Computed values

cubic Co6NiPt intermetallic in Fm-3m, cubic; r2SCAN; magnetic moment 1.59 μB per atom
hexagonal Ti6AlSn intermetallic in P-6m2, hexagonal; PBE; magnetic moment 0.00 μB per atom
LaWN3 in Pna21; r2SCAN+rVV10; magnetic moment 0.00 μB per atom
Cs2Ga2Se5 in C2/c; PBE; magnetic moment 0.00 μB per atom
tetragonal Ca2YGe2Si2 in P4_2/nmc, tetragonal; r2SCAN; magnetic moment 0.06 μB per atom
hexagonal Hf2TaB4N in P6_3/mmc, hexagonal; r2SCAN; magnetic moment 0.00 μB per atom
Rb2MoF6 in I4/m; r2SCAN+U (remark: the magnetic order is undecided); magnetic moment 0.22 μB per atom
orthorhombic chromium uranium nitride CrU2N3 in Immm, orthorhombic; r2SCAN (remark: the magnetic order is undecided); magnetic moment 0.00 μB per atom
tetragonal barium lanthanum fluoride BaLaF4 in P4/mmm, tetragonal; r2SCAN; magnetic moment 0.15 μB per atom
tetragonal Na3LiBa intermetallic in I4mm, tetragonal; r2SCAN; magnetic moment 0.00 μB per atom
Tl2Te3 in I41md; r2SCAN; magnetic moment 0.00 μB per atom
monoclinic GeH3AsO6 in Pc, monoclinic; r2SCAN+rVV10; magnetic moment 0.00 μB per atom
SrV2Cl6 in P-31m; r2SCAN+U; magnetic moment 0.00 μB per atom
tetragonal Sr2CuFeO3Se in P4/nmm, tetragonal; r2SCAN; magnetic moment 0.00 μB per atom
orthorhombic Cs2PbBi2 intermetallic in Ibam, orthorhombic; r2SCAN; magnetic moment 0.00 μB per atom
orthorhombic Li2SiO3 (dilithium metasilicate) in Aem2, orthorhombic; r2SCAN; magnetic moment 0.00 μB per atom
cubic europium molybdenum nitride EuMoN3 in Pm-3m, cubic; PBE; magnetic moment 1.22 μB per atom
C14 MgIr2; PBE; magnetic moment 0.00 μB per atom
LaNb8N in P4/nmm; r2SCAN; magnetic moment 0.00 μB per atom
tetragonal lanthanum manganese ruthenium oxide LaMnRuO6 in P4/nmm, tetragonal; r2SCAN; magnetic moment 0.00 μB per atom
cubic NbW intermetallic in Pm-3m, cubic; r2SCAN; magnetic moment 0.00 μB per atom
rhombohedral CdCN2 (cadmium carbodiimide) in R-3m, rhombohedral; r2SCAN; magnetic moment 0.00 μB per atom
tetragonal iron cobalt aluminum silicide Fe2Co4AlSi in P4/mmm, tetragonal; r2SCAN; magnetic moment 1.38 μB per atom; vs measured: Co2FeAl0.5Si0.5 (alloy, Heusler, Fm-3m): saturation moment per atom = 1.38 μB (epitaxial film, low temperature, SQUID magnetometry)
tetragonal manganese palladium antimonide MnPdSb in P4/nmm, tetragonal; r2SCAN; magnetic moment 1.38 μB per atom; vs measured: MnPdSb (F-43m): net moment = 1.32 μB/atom
tetragonal Mg2SnSiP4 in I-4, tetragonal; r2SCANh; magnetic moment 0.00 μB per atom
CsVH3 in P4/mmm; r2SCAN+rVV10; magnetic moment 0.00 μB per atom
orthorhombic BaMnSbAs in Imm2, orthorhombic; r2SCAN; magnetic moment 0.00 μB per atom
monoclinic copper manganese oxide Cu2Mn3O8 in C2/m, monoclinic; PBE; magnetic moment 0.54 μB per atom
monoclinic rubidium lutetium niobium oxide RbLu2NbO6 in C2/m, monoclinic; HSE06; magnetic moment 0.00 μB per atom
orthorhombic scandium uranium oxide ScUO4 in Ibam, orthorhombic; r2SCAN (remark: the magnetic order is undecided); magnetic moment 0.17 μB per atom
rhombohedral Li8Pd9Pb3 intermetallic in R-3m, rhombohedral; PBE; magnetic moment 0.00 μB per atom
monoclinic thallium mercury bromide TlHg5Br11 in C2/m, monoclinic; r2SCAN+rVV10; magnetic moment 0.00 μB per atom